Computed values

## Ruddlesden-Popper Sr2TiO4, (001) film at -0.5% biaxial strain, space group I4/mmm, the ideal Ruddlesden-Popper cell's axes a ≤ b
DFT (LDA) results
remark: not checked against measurements
unit-cell dimension a: 3.815 Å
unit-cell edge length b: 3.815 Å
c: 12.418 Å
unit-cell volume per formula unit (V/Z): 90.38 Å3
average cation–anion–cation bond angle between linked octahedra: 180.0 °

## rutile TiO2 with 3 Zr for Ti in 8 formula units, one quasi-random cell, stress-free, space group Cm, the ideal rutile cell's axes a ≤ b
r2SCAN+rVV10 results
remark: not checked against measurements
unit-cell dimension a: 4.696 Å
unit-cell edge length b: 4.701 Å
c: 3.068 Å
unit-cell volume per formula unit (V/Z): 33.86 Å3
maximum deviation of the cell angles from 90°: 0.2 °

## La-substituted Al$_{0.83}$Sc$_{0.17}$N in the layered hexagonal phase, kept flat, with La at 4.17% cation-site occupancy, stress-free, one quasi-random Al38Sc8La2N48 cell
r2SCAN+rVV10 results
remark: not checked against measurements
a-axis length: 3.409 Å
lattice parameter c: 4.289 Å

## anatase TiO2 with 2 Sc for Ti and 1 O vacancy in 12 formula units, lowest arrangement found, stress-free, space group P1, the ideal anatase cell's axes a ≤ b
r2SCAN+rVV10 results
remark: not checked against measurements
unit-cell dimension a: 3.767 Å
unit-cell edge length b: 3.855 Å
c: 9.811 Å
unit-cell volume per formula unit (V/Z): 35.62 Å3
maximum deviation of the cell angles from 90°: 0.7 °

## wurtzite-structure AlN containing 8.33 at.% strontium and 8.33 at.% titanium relative to total cations, stress-free, one quasi-random Al40Sr4Ti4N48 cell
DFT-PBEsol results
remark: not checked against measurements
a-axis length: 3.199 Å
lattice parameter c: 5.062 Å

## Ti-doped polar orthorhombic HfO$_{2}$ (Pca2₁) with Ti on 6.25% of cation sites, (001) film at +2% biaxial strain, one quasi-random Hf30Ti2O64 cell
DFT (LDA) results
remark: not checked against measurements
a-axis length: 5.273 Å
cell parameter b: 5.057 Å
lattice parameter c: 4.925 Å

## Ge-doped rutile TiO$_{2}$ (1 Ge replacing Ti in 8 formula units), (101) film clamped to the lattice of IrO2, space group P-1, the ideal rutile cell's axes
r2SCAN+rVV10 results
remark: not checked against measurements
unit-cell dimension a: 4.618 Å
unit-cell edge length b: 4.474 Å
c: 2.951 Å
unit-cell volume per formula unit (V/Z): 30.48 Å3
maximum deviation of the cell angles from 90°: 0.2 °

## Sc$_{2}$RuIn (P4/mmm, no. 123)
RPBE results
unit cell dimension a: 3.325 Å
c: 7.328 Å
expt.: a = 3.303, c = 7.052 Å (293 K, diffraction)

## orthorhombic (oIII, Pca2_1) ZrO$_{2}$ with 3.12% of its oxygen sites left vacant without charge compensation, stress-free, Zr32O62 cell
hybrid DFT (HSE06) results
remark: not checked against measurements
a-axis length: 5.264 Å
cell parameter b: 5.059 Å
lattice parameter c: 5.067 Å

## wurtzite-structure Al$_{0.75}$Sc$_{0.25}$N containing 2.08 at.% zinc and 2.08 at.% silicon relative to total cations, stress-free, one quasi-random Al34Sc12SiZnN48 cell
DFT-PBEsol results
remark: not checked against measurements
a-axis length: 3.222 Å
lattice parameter c: 5.006 Å

## rutile TiO$_{2}$ with 2 Ti replaced by Ga and 1 oxygen vacancy in a supercell of 8 formula units, lowest arrangement found, (110) film at -2% biaxial strain, space group Cm, the ideal rutile cell's axes a ≤ b
r2SCAN+rVV10 results
remark: not checked against measurements; for one orientation of the dopants
unit-cell dimension a: 4.572 Å
unit-cell edge length b: 4.572 Å
c: 2.915 Å
unit-cell volume per formula unit (V/Z): 30.40 Å3
maximum deviation of the cell angles from 90°: 3.8 °

## Y$_{3}$Ru (Pnma, no. 62), axes c < a < b
DFT (r2SCAN) results
unit cell dimension a: 7.310 Å
cell parameter along the b axis: 9.220 Å
c: 6.378 Å
expt.: a = 7.325, b = 9.256, c = 6.337 Å (single crystal, single-crystal X-ray diffraction, on the paper's own axes)

## wurtzite-structure GaN containing 4.17 at.% calcium and 4.17 at.% zirconium relative to total cations, stress-free, one quasi-random Ga44Ca2Zr2N48 cell
DFT-PBEsol results
remark: not checked against measurements
a-axis length: 3.225 Å
lattice parameter c: 5.213 Å

## wurtzite-structure GaN containing 8.33 at.% magnesium and 8.33 at.% tin relative to total cations, stress-free, one quasi-random Ga40Mg4Sn4N48 cell
DFT (LDA) results
remark: not checked against measurements
a-axis length: 3.194 Å
lattice parameter c: 5.187 Å

## polar orthorhombic (Pca21) ZrO2 with Ti on 6.25% of the cation sites, (001) film at +2% biaxial strain, one quasi-random Zr30Ti2O64 cell
DFT-PBEsol results
remark: not checked against measurements
a-axis length: 5.354 Å
cell parameter b: 5.131 Å
lattice parameter c: 5.005 Å

## Y$_{5}$Si$_{3}$C (P6$_{3}$/mcm, no. 193)
DFT (r2SCAN) results
unit cell dimension a: 8.449 Å
c: 6.472 Å

## La/V co-substituted rutile TiO$_{2}$ (1 La and 1 V per 8 f.u., each replacing one Ti), lowest arrangement found, stress-free, space group P1, the ideal rutile cell's axes a ≤ b
DFT (LDA) results
remark: not checked against measurements; the rutile cell is partly reconstructed
unit-cell dimension a: 4.781 Å
unit-cell edge length b: 4.801 Å
c: 3.051 Å
unit-cell volume per formula unit (V/Z): 34.69 Å3
maximum deviation of the cell angles from 90°: 7.8 °

## rutile TiO$_{2}$ with 2 Ti replaced by Er and 1 oxygen vacancy in a supercell of 12 formula units, lowest arrangement found, stress-free, space group P1, the ideal rutile cell's axes a ≤ b
DFT (LDA) results
remark: not checked against measurements; the rutile cell can't hold a distortion that may lower it
unit-cell dimension a: 4.603 Å
unit-cell edge length b: 4.619 Å
c: 3.046 Å
unit-cell volume per formula unit (V/Z): 32.31 Å3
maximum deviation of the cell angles from 90°: 3.7 °

## polar Pca2₁ phase of Hf$_{0.5}$Zr$_{0.5}$O$_{2}$ with 12.5 cat.% Dy and compensating vacancies on 3.12% of O sites, stress-free, one quasi-random Hf14Zr14Dy4O62 cell
DFT (LDA) results
remark: not checked against measurements
a-axis length: 5.199 Å
cell parameter b: 5.038 Å
lattice parameter c: 5.079 Å

## rock-salt MgO with 1 Be for Mg in 16 formula units, (001) film at -1% biaxial strain, space group Cm, pseudocubic axes a ≤ b
r2SCAN+rVV10 results
remark: not checked against measurements
unit-cell dimension a: 4.133 Å
unit-cell edge length b: 4.133 Å
c: 4.201 Å
unit-cell volume per formula unit (V/Z): 17.94 Å3
maximum deviation of the cell angles from 90°: 0.2 °

## wurtzite-structure GaN containing 4.17 at.% calcium and 4.17 at.% hafnium relative to total cations, stress-free, one quasi-random Ga44Ca2Hf2N48 cell
DFT (r2SCAN) results
remark: not checked against measurements
a-axis length: 3.226 Å
lattice parameter c: 5.215 Å

## Ta$_{2}$AlC (P6$_{3}$/mmc, no. 194)
DFT (r2SCAN) results
unit cell dimension a: 3.076 Å
c: 13.930 Å
ΔE$_{f}$ (against diamond): -0.62 eV per atom
expt.: a = 3.07, c = 13.8 Å (MAX phase)

## TiPtSi (Pnma, no. 62), axes b < a < c
DFT (r2SCAN) results
unit cell dimension a: 6.352 Å
cell parameter along the b axis: 3.792 Å
c: 7.348 Å
expt.: a = 6.336, b = 3.802, c = 7.337 Å (powder XRD, on the paper's own axes)

## polar orthorhombic (Pca21) Hf0.5Zr0.5O2 with Zn on 3.12% of the cation sites and compensating vacancies on 1.56% of the O sites, (001) film at +2% biaxial strain, one quasi-random Zr16Hf15ZnO63 cell
DFT-PBEsol results
remark: not checked against measurements
a-axis length: 5.341 Å
cell parameter b: 5.133 Å
lattice parameter c: 5.010 Å

## Hg (R-3m, no. 166)
DFT (r2SCAN) results
remark: the lattice has imaginary phonons at 295 K in one or more functionals
hexagonal lattice constant a: 3.909 Å
hexagonal lattice constant c: 6.080 Å

## LiLaSn2 (Cmcm), axes c < a < b
DFT (r2SCAN) results
unit cell dimension a: 4.626 Å
cell parameter along the b axis: 19.271 Å
c: 4.545 Å

## polar Pca2₁ phase of ZrO$_{2}$ with 3.12 cat.% Mg and compensating vacancies on 1.56% of O sites, (001) film at +2% biaxial strain, one quasi-random Zr31MgO63 cell
r2SCAN+rVV10 results
remark: not checked against measurements
a-axis length: 5.367 Å
cell parameter b: 5.160 Å
lattice parameter c: 5.037 Å

## wurtzite-structure GaN containing 16.7 at.% zinc and 16.7 at.% silicon relative to total cations, (0001) film at 0% biaxial strain, one quasi-random Ga32Zn8Si8N48 cell
DFT-PBEsol results
remark: not checked against measurements
a-axis length: 3.153 Å
lattice parameter c: 5.138 Å

## rutile TiO$_{2}$ with 2 Ti replaced by Lu and 1 oxygen vacancy in a supercell of 16 formula units, lowest arrangement found, stress-free, space group P1, the ideal rutile cell's axes a ≤ b
DFT (LDA) results
remark: not checked against measurements; the rutile cell can't hold a distortion that may lower it
unit-cell dimension a: 4.580 Å
unit-cell edge length b: 4.603 Å
c: 2.994 Å
unit-cell volume per formula unit (V/Z): 31.54 Å3
maximum deviation of the cell angles from 90°: 2.2 °

## layered hexagonal Al$_{0.75}$Sc$_{0.25}$N, held flat, with Zr substituted on 18.8% of cation sites and 6.25% of cation sites left vacant for charge compensation, stress-free, one quasi-random Al24Sc12Zr9N48 cell
r2SCAN+rVV10 results
remark: not checked against measurements
a-axis length: 3.494 Å
lattice parameter c: 4.414 Å

## charge-compensated Y/Ge co-doped polar orthorhombic Hf$_{0.5}$Zr$_{0.5}$O$_{2}$ (Pca2_1) with Y on 12.5% and Ge on 6.25% of cation sites and vacancies on 3.12% of O sites, stress-free, one quasi-random Hf13Zr13Y4Ge2O62 cell
DFT (LDA) results
remark: not checked against measurements
a-axis length: 5.186 Å
cell parameter b: 5.039 Å
lattice parameter c: 5.058 Å

## wurtzite AlN with Mg and Zr substituting for 12.5% and 12.5% of all cations, respectively, and confined to every second (0001) plane, stress-free, Al36Mg6Zr6N48 cell
hybrid DFT (HSE06) results
remark: not checked against measurements
a-axis length: 3.200 Å
lattice parameter c: 5.057 Å